Simulation summary

We ran PBEsol on Fe2YO (Imma) (remark: doubtful) and found that its unit-cell parameter b is 6.936 Å.

We ran r2SCAN on Mn3NP (Cmcm) (treated as non-magnetic) (remark: doubtful) and found that its unit-cell parameter b is 9.708 Å.

When CaTeF6 (C2/m) is calculated with r2SCAN, the unit-cell parameter b is 6.133 Å, the density is 3.076 g/cm^3 and the conventional unit-cell parameter β is 125.2 °.

We ran r2SCAN on UCd2O5 (C2/c) (+2% (001) biaxial strain) (remark: doubtful: two programs disagree under PBEsol) and found that its unit-cell parameter b is 5.476 Å and its longest Cd bond length in the first coordination shell is 2.446 Å.

When Ge2Te (Cmcm) is calculated with r2SCAN+rVV10 (remark: doubtful), the unit-cell parameter b is 20.36 Å.

We ran r2SCAN+D3(BJ) on C10H24Cu2N4O8 (P-1) (under an applied pressure of 2 GPa) (remark: not the ground state; doubtful: two programs disagree under rVV10) and found that its unit-cell parameter b is 8.006 Å and its c-axis length is 7.944 Å.

When C20H14N2O8 (P-1) is calculated with r2SCAN+D3(BJ), the unit-cell parameter b is 10.01 Å, the c-axis length is 12.22 Å, the density is 1.647 g/cm^3, the mean nearest-neighbour distance is 1.142 Å and the longest O bond length in the first coordination shell is 1.247 Å. Experimentally, it has a = 10.261, b = 12.294, c = 3.775 Å (single crystal, 296 K, single-crystal diffraction, on the paper's own axes).

When AgCu2O4 (Imma) (-1.5% (010) biaxial strain) is calculated with r2SCAN, the unit-cell parameter b is 10.20 Å, the c-axis length is 5.769 Å, the density is 5.721 g/cm^3, the mean nearest-neighbour distance is 1.878 Å, the minimum distance from Cu to its nearest neighbors is 1.853 Å and the longest Cu bond length in the first coordination shell is 1.859 Å.

We ran rVV10 on C30H20OTe (P-1) (remark: doubtful: a label or description may not fit the structure that was computed) and found that its unit-cell parameter b is 11.00 Å and its c-axis length is 11.90 Å.

When Y2Rh2Co (Immm) (under an applied pressure of 15 GPa) is calculated with PBEsol (remark: doubtful), the unit-cell parameter b is 5.357 Å and the c-axis length is 7.916 Å.

When C30H32N2O2 (P-1) is calculated with r2SCAN+D3(BJ) (remark: doubtful: two programs disagree under rVV10), the unit-cell parameter b is 8.137 Å.

We ran HSE06+D3 on C4H10 (P21/c) (remark: doubtful: two programs disagree under rVV10) and found that its unit-cell parameter b is 5.115 Å and its c-axis length is 7.786 Å. Experimentally, it has a = 5.708, b = 5.174, c = 7.87 Å (65 K, neutron powder diffraction, on the paper's own axes).

When AgC2N3 (Cmcm) is calculated with r2SCAN, the unit-cell parameter b is 6.050 Å, the c-axis length is 16.10 Å, the density is 3.358 g/cm^3, the mean nearest-neighbour distance is 1.333 Å, the minimum distance from Ag to its nearest neighbors is 2.050 Å and the longest Ag bond length in the first coordination shell is 2.050 Å.

When SbNO2F6 (Cmmm) (under an applied pressure of 8 GPa) is calculated with HSE06+D3 (remark: doubtful: two programs disagree under rev-vdW-DF2), the unit-cell parameter b is 6.276 Å and the volume change is -21.51 %. When SbNO2F6 (Cmmm) is measured, a = 6.812, b = 7.352, c = 5.566 Å (150 K, X-ray diffraction, on the paper's own axes).